Simulation summary

HSE06 predicts that CGe3Si2Sn2 (space group Amm2, no. 38) has a speed of sound (shear waves, polycrystal) of 2.975 km s⁻¹ and an elastic Debye temperature θD of 354.2 K.
HSEsol+SOC predicts that Al4Ga2N5P (space group P3m1, no. 156) (+1.5% biaxial strain in the (11-20) plane) has a calculated band gap of 0.00 eV.
SCAN predicts that Cs2Y2S3Te (space group P3m1) (-4.5% biaxial strain in the (0001) plane) has a strain energy per atom of 38.08 meV per atom and a half-trace of the in-plane stress tensor (compression negative) of -4.460 GPa.
r2SCAN gives InRh2Zn (space group Fm-3m, no. 225) (on the lattice of FeRh2In) a DOS near EF (about ±0.2 eV) of 0.310 states/eV per atom and a ⟨vF⟩ of 7.007 10⁵ m/s.
HISS+SOC gives Sc4S4TeSe (space group C2/m) (remark: doubtful) a directional harmonic mean hole mass ⟨1/mh*⟩⁻¹ of 0.372 mₑ.
r2SCAN predicts that AcLi2NaP2 (space group P-3m1, no. 164) (-1.5% biaxial strain in the (0001) plane) (remark: without LO-TO splitting) has a top zone-centre optical mode of 388 1/cm.
r2SCAN predicts that MgPb2S5Sn2 (space group R-3m, no. 166) has a lowest optical phonon frequency at Γ (imaginary shown as negative) of 24.30 1/cm.
HSE06 predicts that Cr3Ge (space group Pm-3n, no. 223) (-1.5% biaxial strain in the (111) plane) has a volume per atom of 11.3 A^3/atom.
MACE-MPA-0 (machine-learned potential) gives C4NbSi3 (space group Cm, no. 8) a formation energy from the elements of -0.01 eV/atom.
PBEsol predicts that D022 Ni3V (space group I4/mmm, no. 139) (+1.5% biaxial strain in the (001) plane) has a volume per atom of 10.9 A^3/atom. In experiments on unstrained Ni3V (I4/mmm), the volume is 11.31 Å³/atom (diffraction).
r2SCAN+D3(BJ) gives As2F2O6Ti (space group P-3m1, no. 164) (remark: doubtful) a me* of 1.03 mₑ.
PET-MAD-S 1.6 (machine-learned potential) gives BiBrMgS2 (space group C2/m, no. 12) a modulus of rigidity (Hill average) of 24.38 GPa, an isotropic Young's modulus in the Voigt–Reuss–Hill (VRH) scheme of 59.98 GPa, an isotropic Poisson ratio (VRH) of 0.230, an isotropic aggregate VP of 3.658 km s⁻¹, a speed of sound (shear waves, polycrystal) of 2.166 km s⁻¹ and an elastic Debye temperature θD of 247.2 K.